Simulation summary

formula & symmetry & theory & mean atomic volume [Å3/atom] & experimental value \\
\hline
Al$_{3}$Na$_{5}$F$_{14}$ & P4/mnc, tetragonal & r²SCAN+D3 & 11.2 & volume 11.63 Å³/atom (diffraction) \\
Mo$_{10}$Ag$_{6}$O$_{33}$ & P$\bar{1}$, triclinic & r²SCAN+rVV10 & 13.0 & volume 13.71 Å³/atom (diffraction) \\